Calculated properties

| Crystal | Space group | Case | Method | Remark | Result | experiment |
|---|---|---|---|---|---|---|
| orthorhombic NbSbO4 | Pna21 | - | PBE0 | of the electrons alone, at long wavelengths | refractive index 2.24; birefringence 0.0414 | refractive index 2.419 (stibiocolumbite, at 589 nm, middle principal value, natural mineral, may contain Ta) |
| cubic SrGeO3 | - | - | r²SCAN0 | - | electronic permittivity 3.73 | - |
| alpha-TeO2 | P41212 | on the r2SCAN structure | DD-r²SCANH with spin-orbit coupling | - | calculated band gap 4.7 eV | optical gap 3.75 eV (α) |
| monoclinic Bi3O4Cl | C2/c | on the r2SCAN structure | r²SCAN0 | - | calculated band gap 4.6 eV | band gap 3.16 eV (powder, optical absorption edge) |
| rhombohedral InNaO2 | R-3m | - | DFT-PBEsol | - | lattice constant a 3.242 Å; lattice constant c 16.377 Å | a = 3.235 Å (rhombohedral delafossite, hexagonal setting) |
| monoclinic Pb2O3 | P21/c | - | rev-vdW-DF2 | - | volume 16 Å³/atom | volume 15.28 Å³/atom (diffraction) |
| demicheleite-(I) (BiSI) | - | - | r²SCAN+rVV10 | - | cohesive energy 2.86 eV per atom | - |
| skutterudite Os4CeP12 | - | - | DFT-PBEsol | - | volume 15 Å³/atom | - |
| rock-salt SrTe | Fm-3m | on the r2SCAN+rVV10 structure | QSGW | - | calculated least direct gap 4.52 eV | smallest direct gap 3.6 eV (optical spectroscopy) |
| monoclinic BeAlSiO5H | P21/c | - | DFT-HSE06 | of the electrons alone, at long wavelengths | refractive index 1.64; birefringence 0.0195 | refractive index 1.655 (euclase, single crystal, at 589 nm, single value), size of the birefringence 0.02 (euclase, at 589 nm, natural mineral) |
| monoclinic B2S3 | P21/c | - | PET-OMATPES (a learned potential that was trained on r²SCAN), at its own relaxed structure and not DFT's | - | formation energy -0.5 eV/atom | formation enthalpy -252.3 kJ/mol (monoclinic, 298 K) |
| RbClO3 | R3m | - | RPBE | it relaxed far from the starting structure | highest phonon at Γ with LO-TO splitting 957 cm⁻¹ | - |
| NiCO3 | R-3c | - | vdW-DF-cx | - | volume 9 Å³/atom | volume 9.05 Å³/atom (diffraction) |
| titanite-type CaSi2O5 | - | - | revPBE+D3, Reuss's bound, as under hydrostatic pressure | - | bulk modulus 162 GPa | bulk modulus 178.2 GPa (single crystal, single-crystal X-ray diffraction to 5.9 GPa) |
| orthorhombic NiSO4 | Cmcm | - | DFT-r2SCAN | - | volume 11 Å³/atom | volume 10.68 Å³/atom (diffraction) |
| demicheleite-(Br) (BiSBr) | - | - | OFR2 | - | lattice constant a 8.198 Å; lattice constant b 4.033 Å; lattice constant c 9.918 Å | a = 8.155, b = 4.064, c = 9.86 Å (powder X-ray diffraction, on the paper's own axes) |